DFT results

| compound | space group | case | method | result | experiment |
|---|---|---|---|---|---|
| NbAs | I41md | - | PBEsol | D_calc 8.119 g/cm³; average nearest-neighbor distance ⟨dNN⟩ 2.604 Å; a 3.440 Å; unit-cell parameter c 11.60 Å; ⟨dNN⟩ (As site, 6-fold coordination) 2.608 Å | density = 7.93 g/cm³ (tetragonal), a = 3.453, c = 11.672 Å |
| rhombohedral Pb3TaPO8 | No. 160 | - | rev-vdW-DF2 | calculated minimum direct band gap 2.915 eV | - |
| orthorhombic Cr2MoCN2 | No. 38 | - | r2SCAN | electronic density of states at the Fermi level N(EF) 0.566 states/eV per atom | - |
| wurtzite CdSe | - | -2% strain applied along the [0001] axis | PBEsol0 | calculated minimum direct band gap 1.953 eV | unstrained CdSe (P63mc): band gap = 1.8 eV (0 K) |
| orthorhombic Na2LiS3 | No. 38 | (001) plane strained biaxially by +2% | HSE06 | calculated minimum direct band gap 2.739 eV | - |
| rhombohedral CdFeC2O6 | No. 148 | - | PBEsol | largest on-site spin moment 3.491 Bohr magnetons | - |
| tetragonal Cs2CaV4O12 | No. 123 | - | SevenNet-0 (machine-learned potential) | bulk modulus K 44 GPa | - |
| VZn3 | Pm-3m | - | MACE-MPA-0 (machine-learned potential) | shear modulus (VRH average) 65.67 GPa; polycrystalline Young's modulus (Hill) 168.3 GPa; elastic constant C11 179.2 GPa; elastic constant C12 103.0 GPa; elastic constant C44 94.52 GPa; Voigt-Reuss-Hill Poisson ratio ν_VRH 0.281 | - |